First-principles data

formula	space group	system	method	atomic volume [A^3/atom]	expt.
Al₂CuPt	No. 164	-	PBE	16.6	-
CrTiN2	P63/mmc	-	MACE-MPA-0 (machine-learned potential)	9.1	-
SnSi₃Ge₄	No. 25	-1.5% biaxial strain in the (001) plane	PET-OMat-S (machine-learned potential)	23.2	-
AlGaN₂	No. 31	-	PBEsol	10.9	-
MoSnS₄	No. 187	+2% biaxial strain in the (0001) plane	LDA	19.3	-
PbSrSi₂O₆	No. 123	-	PBE	10.3	-
WMo₂O₉	No. 164	at 7.5 GPa	PET-OMat-S (machine-learned potential)	13.6	-
HfO₂	No. 137	at 8 GPa	MACE-MPA-0 (machine-learned potential)	10.8	HfO2 (P21/c) at ambient pressure: volume = 11.53 Å³/atom (diffraction)
Cd₃S₂Se	No. 156	-	r2SCAN	26.5	-
BiNaTe₂	No. 141	-	MACE-MPA-0 (machine-learned potential)	33.1	-
PdNiSn2	Pmn21	-	LDA	17.2	-
GeSi15	Amm2	-0.8% biaxial strain in the (010) plane	GFN1-xTB (tight binding)	21.9	-
Sr2NiWO6	I4/m	-	PBE+U	12.8	volume = 12.22 Å³/atom (diffraction)
wurtzite ZnTe	No. 186	-	r2SCAN	28.6	volume = 27.59 Å³/atom (diffraction)
HfMoN2	P-6m2	-	PET-MAD-S 1.6 (machine-learned potential)	10.6	-
cotunnite-type SrH₂	-	-	SevenNet-0 (machine-learned potential)	14.9	volume = 14.93 Å³/atom (293 K, diffraction)
Cu₅Ag₂Mn₃	No. 123	-0.8% biaxial strain in the (001) plane	MACE-MPA-0 (machine-learned potential)	14.0	-
ZrGeO₄	No. 115	at 6 GPa	MACE-MPA-0 (machine-learned potential)	10.7	ZrGeO4 (I41/a) at ambient pressure: volume = 10.41 Å³/atom (diffraction)
WCrB8	C2/m	+0.8% biaxial strain in the (010) plane	PET-OMat-S (machine-learned potential)	8.2	-
Cd₂Hg₂S₃Se	No. 156	-0.5% biaxial strain in the (11-20) plane	PBEsol	25.9	-
CSi₃	No. 160	+2.4% biaxial strain in the (0001) plane	PBE	15.4	-
ZnK₆Se₄	No. 186	-0.75% biaxial strain in the (0001) plane	PET-OMat-S (machine-learned potential)	33.1	-
AlB₃N₄	No. 44	at 1.5 GPa	rev-vdW-DF2	9.9	-
WMoO₅	No. 107	at 5 GPa	rev-vdW-DF2	17.0	-